Simulation summary

[r²SCAN] tsumoite (BiTe): −Re(ε)/Im(ε) at a wavelength of 1550 nm = 0.00, R(1550 nm) = 59 %, polarised reflectance contrast ΔR at 1550 nm = 3 points
[r²SCAN] LiAgF4 in Ibam: ρ = 4.41 g/cc, E_coh per atom = 3.20 eV per atom
[r²SCAN] SrNiIn4 in Cmcm: magnetic moment = 0.00 μB/atom
[r²SCAN] cubic K2SiF6 in Fm-3m: theoretical electronic band gap = 8.58 eV; vs experimental value: optical gap 9.6 eV (powder, 7.3 K, exciton peak in synchrotron VUV luminescence excitation spectrum)
[r²SCAN] ZnSnF6 in R-3, No. 148 (remark: without LO-TO splitting): highest Γ-point phonon frequency = 617 1/cm
[r²SCAN] ullmannite-type PdSbSe: ρ = 7.82 g/cc, decomposition energy (negative if stable) = -71 meV/atom, E_coh per atom = 3.50 eV per atom, density of states at the Fermi level = 0.42 per eV per atom; vs experimental value: density 8.09 g/cm³ (milotaite, calculated from X-ray cell)
[r²SCAN] CdHTeF in P6cc, No. 184: heat of formation = -1.04 eV per atom
[isotropic Eliashberg theory in PBEsol] SrTl3 in P6_3/mmc, No. 194: superconducting transition temperature from isotropic Eliashberg theory = 2.8 K
[r2SCAN+rVV10] Tl2HfS3 in P2_1/m, No. 11: volume per atom = 25.1 A^3/atom
[r²SCAN] CsAlGeSe4 in I-4, No. 82: optical permittivity ε_opt = 4.42
[a learned potential, harmonic, on a structure that the potential relaxed and DFT didn't] Re6Sn3As11 in R3m, No. 160, element: Sn: lowest Γ-point optical phonon frequency from a machine-learned potential (negative if imaginary) = 82 1/cm, maximum phonon frequency at Γ from a machine-learned interatomic potential (no NAC) = 268 1/cm, lowest phonon frequency at cell-doubling wavevectors from a machine-learning potential (negative if imaginary) = 70 1/cm, imaginary soft-mode frequency from an ML potential (most negative value, 0 if none) = 0 1/cm, maximum phonon frequency (machine-learning potential) = 277 1/cm, mean phonon frequency ⟨ω⟩ (MLIP) = 184 1/cm
[HSE] Li2BiSbO6 in C2, No. 5: theoretical smallest direct band-gap energy Eg,dir = 3.27 eV
[Boltzmann equation in PET-MAD, on a structure that the potential relaxed and DFT didn't] BaGeP2O8 in C2/m, No. 12, temperature: 300: average lattice thermal conductivity at 300 K from the Boltzmann transport equation with a machine-learned potential = 3.47 W/mK, highest principal lattice thermal conductivity at 300 K from the Peierls–Boltzmann equation with a machine-learned force field = 4.82 W/mK, phonon thermal conductivity κph in the direction where it is lowest, from the Boltzmann equation with an ML potential at 300 K = 2.43 W/mK, ratio of maximum to minimum directional lattice thermal conductivity at 300 K from the Boltzmann transport equation with a machine learning interatomic potential = 1.99, mean phonon thermal conductivity κph at 300 K for isotopically pure material (Boltzmann transport, machine-learned force field) = 3.49 W/mK, average phonon broadening relative to mode frequency at 300 K from the BTE with a machine-learning force field = 2.3 %
[G0W0 from r2SCAN (with r2SCAN's spin-orbit coupling added)] Li2TeO3 in Cmc21: theoretical direct bandgap Eg,dir (G0W0 with SOC) = 5.62 eV, theoretical direct QP gap minus fundamental QP gap (G_0W_0, SOC included) = 0.19 eV
[r2SCAN+rVV10] Cs2TiBr6 in Fm-3m, No. 225: theoretical electronic band gap = 1.80 eV; vs experimental value: optical gap 1.76 eV (diffuse reflectance)
[r²SCAN] YCdPb in I4/mmm: theoretical electronic band gap = 0.00 eV